Simulation summary

When Tl2OsCl3Br3 [Fmm2] (+2.4% biaxial strain in the (001) plane) is calculated with DFT (PBEsol), the net magnetization is 0.2 μB per atom. We ran DFT (PBE) on NiPt [R-3m] (+1.5% shear strain between [0001] and [11-20]) and found that its net magnetization is 0.5 μB per atom. Experimentally, unstrained Ni0.5Pt0.5 (alloy, Fm-3m) has a saturation moment per atom of 0.22 μB (average moment per atom). When an isolated sheet of LaNdSe$_{6}$ (at the lattice parameters of NdLaTe$_{6}$) is calculated with hybrid DFT (HSE06), the net magnetization is 0.4 μB per atom. We ran vdW-DF-C09 on CoF$_{4}$Fe [Cmmm] and found that its net magnetization is 0.2 μB per atom. When NbO$_{4}$Ti [I$\bar{4}$m2] is calculated with DFT (PBEsol), the net magnetization is 0.1 μB per atom. When PbV2P4O14 [P-1] is calculated with DFT (PBE), the net magnetization is 0.2 μB per atom. We ran DFT (PBE) on Hg$_{2}$MnTe$_{3}$ [Cm] and found that its net magnetization is 0.0 μB per atom. When FeMn$_{6}$Ni$_{7}$ [P4/mmm] ((001)-plane biaxial strain: -1.5%) is calculated with PW91, the net magnetization is 2.2 μB per atom. When Ni [Fm-3m] (-0.8% uniaxial strain along [001]) is calculated with DFT (PBEsol), the net magnetization is 0.6 μB per atom. As measured, unstrained Ni (Fm-3m) has a saturation moment per atom of 0.606 μB (extrapolated to 0 K). When V2TaNbO8 [Pm] (spins ferromagnetic) is calculated with vdW-DF-C09, the net magnetization is 0.3 μB per atom. When FePd$_{3}$ [Pm$\bar{3}$m] (at the lattice parameters of Ni$_{3}$Fe) is calculated with DFT (PBEsol), the net magnetization is 0.9 μB per atom. Experiment gives unstrained FePd3 (Cu3Au type, Pm-3m) a saturation moment per atom of 1.06 μB (300 K). We ran AM05 on CrMoN$_{3}$Zr [P3m1] (remark: not the ground state) and found that its net magnetization is 0.0 μB per atom. When tetragonal Mn2ReCSn [P4/mmm] (ε_biax = -0.5% in the (001) plane) is calculated with SCAN, the net magnetization is 1.0 μB per atom. When Co6PtNi [P-6m2] is calculated with LAK, the net magnetization is 1.5 μB per atom. We ran DFT (r2SCAN) on B$_{2}$Fe$_{2}$MnO$_{6}$ [Pnnm] and found that its net magnetization is 0.0 μB per atom. When CoCu [P6$_{3}$/mmc] (biaxially strained by +1.5% in the (0001) plane, cell otherwise fixed) is calculated with DFT (PBEsol), the net magnetization is 0.8 μB per atom.